Simulation summary

PBEsol run on FeLiO₃ (R3̄, #148) (remark: without LO-TO splitting) finished: top zone-centre optical mode = 660 cm⁻¹
r2SCAN run on ordered Zr₀.₅Ti₀.₅O₂ (C2, #5) (remark: without LO-TO splitting) finished: top zone-centre optical mode = 663 cm⁻¹ [measured: Zr0.5Ti0.5O2 (zirconium titanate, Zr/Ti disordered, Pbcn): highest zone-centre phonon 790 cm⁻¹ (powder, Raman spectroscopy)]
MACE-MPA-0 (machine-learned potential) run on TlSbF₄ (C2, #5), +2% biaxial strain in the (001) plane, other dimensions held (remark: without LO-TO splitting) finished: top zone-centre optical mode = 496 cm⁻¹
PBEsol run on SnRh₂Y (I4/mmm, #139), +4.5% shear strain between [110] and [001] (remark: without LO-TO splitting) finished: top zone-centre optical mode = 213 cm⁻¹